Simulation summary

compound  symmetry  case  method  remark  result  experimental value
LuGaAl2O6  R3  -  r2SCAN  -  hole effective mass (harmonic mean over directions) 3.087 m_0  -
AlSb  F-43m  -2% uniaxial strain along [111]  LDA  -  volume 28.1 Å3/atom  unstrained AlSb (F-43m): volume = 28.86 Å³/atom (diffraction)
La2Au4AgIn  R-3m  -  PBE  doubtful: it relaxed to a cell whose proportions differ from the given one's by over 8%; without LO-TO splitting  highest-frequency Γ mode without LO–TO splitting 134 cm-1  -
GeBi2Te4  R-3m  -  r2SCAN  -  hole effective mass (harmonic mean over directions) 0.091 m_0  -
In2Al2N3Sb  P3m1  -1% biaxial strain in the (0001) plane  rev-vdW-DF2  -  calculated band gap 0.00 eV  -
Ge2SSe  -  sheet  PBE  -  calculated band gap 1.09 eV  -
ordered Si0.5Sn0.5  R-3m  -  SevenNet-l3i5 (machine-learned potential)  -  E_f 0.17 eV atom⁻¹  -
marcasite-type ruthenium diphosphide  Pnnm  uniaxially strained by +3% along [100], zero transverse strain  r2SCAN  -  calculated band gap 0.51 eV  unstrained RuP2 (Pnnm): optical gap = 0.8 eV (300 K, direct)
PdNiSn2  Pmc21  -  PBE  -  electronic density of states near the Fermi level (within about 0.2 eV) 0.273 states/eV per atom  -
NiBr2 (nickel bromide)  -  2D form, uniaxial ΔL/L0 = -1% along the in-plane direction orthogonal to a shortest lattice vector  PBEsol  -  mean nearest-neighbour distance 2.487 Å; geometric thickness (center to center of the outermost atoms) 2.775 Å; shortest Ni nearest-neighbour distance 2.487 Å; longest Ni–neighbour distance in the first coordination sphere 2.499 Å; in-plane transverse strain 0.277 %  -
HfSi3O8  Immm  -  PBE  -  density ρ 5.812 g/cm³; mean nearest-neighbour distance 1.818 Å; unit-cell parameter a 5.728 Å; cell parameter along the b axis 6.096 Å; cell length c 6.394 Å; mean distance between the hafnium site and the 6 closest atoms 2.034 Å  -
Ca2BiTaO6  I4/m  -  optB88-vdW  -  me* 0.61 m_0  -
WReS2Te2  P-6m2  constrained to the VReS2Te2 lattice  PBE+D3(BJ)  -  electronic density of states near the Fermi level (within about 0.2 eV) 0.461 states/eV per atom  -
SrSnO3 (strontium stannate)  Cmcm  -  MACE-MPA-0 (machine-learned potential)  -  E − E(Pm-3m) 20.35 meV per atom  -
δ1-molybdenum mononitride  -  -  r2SCAN  -  electronic density of states near the Fermi level (within about 0.2 eV) 0.531 states/eV per atom; Fermi-surface average of vF 6.469 10⁵ m/s  -
dhcp palladium  -  -  LDA  -  electronic density of states near the Fermi level (within about 0.2 eV) 2.124 states/eV per atom  -